Formula; Symmetry; Case; Functional; Remark; Result; experiment
In4SiS4; #9; -1% uniaxial strain along [010]; HSE06; -; calculated direct gap E_g,dir 0.931 eV; -
TaIr3Al2; #194; -; HSE06; -; formation energy per atom -0.9 eV per atom; -
Cd3Zn5S4Se4; #156; -; GLLB-SC; -; calculated direct gap E_g,dir 1.684 eV; -
Na2BiFeO4; #10; -; r2SCAN; -; net magnetization 0.0 μ_B/atom; -
Pt3CuNi4; Pmm2; -; MACE-MPA-0 (machine-learned potential); -; mean atomic volume 13 Å3/atom; -
Ba2PbAl; #160; -; PET-OMat-S (machine-learned potential); without LO-TO splitting; top zone-centre optical mode 230 cm⁻¹; -
Lu2O3; Cmcm; -; HSE06; -; calculated bandgap 4.1 eV; Lu2O3 (Ia-3): band gap = 5.5 eV (optical edge)
hexagonal strontium nickelate; #194; -3% uniaxial strain along [1-100]; HSE06; -; "unit-cell edge length a 5.279 angstrom; lattice parameter c 4.746 angstrom; volumetric mass density 5.524 g/cm³; mean nearest-neighbour distance 2.000 angstrom; shortest bond length from Sr to its first coordination sphere 2.625 angstrom; distance from Sr to its farthest first-shell neighbor 2.917 angstrom"; unstrained SrNiO3 (P63/mmc): a = 5.354, c = 4.856 Å (powder X-ray diffraction)
kesterite CZGS; -; -; HSE12s; -; bulk modulus B_0 74 GPa; -
Fe3Co3Pd2; #69; -; EAM (force field); -; mean atomic volume 12 Å3/atom; -
Fe6CoPt2Ni; #99; -; SevenNet-l3i5 (machine-learned potential); -; "Hill shear modulus 48.31 GPa; Hill Young's modulus E_H 132.5 GPa; elastic stiffness constant C11 205.7 GPa; elastic stiffness constant C12 135.7 GPa; elastic stiffness constant C13 166.6 GPa; elastic stiffness constant C33 216.7 GPa"; -
Nb2S2SeTe; -; ultrathin sheet; r2SCAN; -; formation energy per atom -1.0 eV per atom; -
Sc3Au4; I4/mmm; -; r2SCAN; -; bulk modulus B_0 105 GPa; -
InSc3STe5; #8; -; r²SCAN+rVV10; -; m_e* 0.41 m0; -
C6H2Cl2N2O; #19; on the lattice of C6H2Br2N2O; rVV10; -; calculated bandgap 1.9 eV; -
LiAg2NbSe4; P-42m; -; MS-B86bl; -; calculated direct gap E_g,dir 1.436 eV; -